Simulation summary

MoW$_{3}$Se$_{4}$Te$_{4}$ (space group Pm), +3% biaxial strain in the (001) plane / rev-vdW-DF2 / volume: 25 Å³/atom
zinc-blende CdSe (space group F-43m), +2.4% biaxial strain in the (110) plane / mBEEF / volume: 30 Å³/atom; vs experiment: unstrained CdSe (P63mc): volume 28.05 Å³/atom (diffraction)